## Ba2Cd3O5 in C2/m, #12, gap: HSE06, wavelength: 589, thickness: 500
an independent-particle absorption spectrum (r²SCAN, shifted to HSE06's gap) results
calculated energy of the absorption threshold above the fundamental gap: 0.68 eV
index of refraction at 589 nm: 2.21
refractive-index anisotropy at 589 nm: 0.042

## Au2Ti4N3 in R-3m, #166
r²SCAN results
average volume per atom: 12.1 Å3/atom

## ordered In0.5Ga0.5O in R-3m, #166
r²SCAN results
magnetization M: 0.00 μB/atom

## BiCuS in P1, #1, neutral Cu monovacancy, Cu-rich
r²SCAN results
defect formation enthalpy ΔHf: 0.21 eV

## ordered CoSe0.375S1.625 in P1, #1
r²SCAN results
E_form: -0.42 eV per atom

## V2AlB8 in C2/m, #12, (0 0 1) surface plane
r²SCAN results
E_vac − EF: 4.90 eV

## Mg2Ni3Pt in R-3m, #166, (01-18) surface plane
r²SCAN results
surface energy σ: 1.70 J/m^2

## SrLa4Al6O16 in Pm, #6, neutral O monovacancy
r²SCAN results
ΔM_tot per vacancy: 0.00 μ_B

## layered LiCoO2 in R-3m
HSE06 results
calculated energy gap: 4.24 eV

## Sr3Au4Al4 in I-43m, #217, (1 1 0) surface plane
r²SCAN results
DFT-r2SCAN adsorption energy of atomic hydrogen: -0.56 eV
CO adsorption energy (r2SCAN): -1.31 eV
difference in adsorption energy (H minus CO) at the r2SCAN level: 0.75 eV

## GeTe in Pnma, #62
r²SCAN+rVV10 results
average volume per atom: 28.3 Å3/atom
experiment: GeTe (Fm-3m): volume 27.16 Å³/atom (diffraction)

## LaNb3O6 in P6322, #182
a learned potential, on slabs that it relaxed and DFT didn't results
mean surface energy γ of the equilibrium morphology (slabs relaxed by ML force field, not by DFT): 1.98 J/m^2
area fraction of the dominant facet family in the Wulff shape (MLIP-relaxed slabs, no DFT relaxation): 35 %
Wulff shape flatness (MLIP-relaxed slabs, no DFT relaxation): 1.07
elongation of the Wulff polyhedron based on surface slabs relaxed by a machine-learned force field instead of DFT: 1
Wulff shape sphericity (MLIP-relaxed slabs, no DFT relaxation): 0.95

## D022 NbPd3 in I4/mmm, (112) surface
r²SCAN results
E_vac − EF: 4.83 eV

## MnCu4O2 in R-3, #148
r²SCAN results
density ρ: 7.47 g/cm^3
decomposition energy ΔEd (compound minus competing phases): 112 meV atom⁻¹
cohesion energy: 4.25 eV per atom
density of states at the Fermi energy: 0.22 per eV per atom

## Pb2AlNbO6 in Fm-3m
r²SCAN results
ε∞ (r2SCAN): 6.12

## Cs2MgHg2Te4 in Ibam, (010) surface
r²SCAN results
VBM depth below vacuum: 4.84 eV

## Tl2Ca2Te3 in R-3m, #166
r²SCAN+rVV10 results
average volume per atom: 33.5 Å3/atom

## Mg2Ti3Pt23 in R-3m, #166
r²SCAN results
density ρ: 18.32 g/cm^3
decomposition energy ΔEd (compound minus competing phases): 28 meV atom⁻¹
cohesion energy: 5.90 eV per atom
density of states at the Fermi energy: 0.77 per eV per atom

## Ta2Te in P4/nmm, #129
r²SCAN+rVV10 results
density ρ: 12.58 g/cm^3
cohesion energy: 6.65 eV per atom
density of states at the Fermi energy: 0.815 per eV per atom

## YCoSi in P4/nmm
r²SCAN results
density ρ: 5.55 g/cm^3
decomposition energy ΔEd (compound minus competing phases): -37 meV atom⁻¹
cohesion energy: 5.22 eV per atom
density of states at the Fermi energy: 0.45 per eV per atom

## CaO3 in P-421m, #113, (0 0 1) surface plane
r²SCAN+rVV10 results
surface energy σ: 0.97 J/m^2

## Sr5Ge2Te2 in Cmce
r²SCAN+rVV10 results
modulus of elasticity in shear: 26 GPa
modulus of elasticity in tension: 63 GPa

## ThHfC2 in R-3m, #166
r²SCAN results
calculated energy gap: 0.00 eV

## TaNi in Cmcm, #63
r²SCAN results
magnetization M: 0.00 μB/atom